* VCl3 (P-31m): B3LYP (remark: doubtful) theoretical largest gap near E_F 2.714 eV [experiment: VCl3 (R-3): band gap = 2.08 eV (film, 1 layer, 4.3 K, scanning tunnelling spectroscopy)]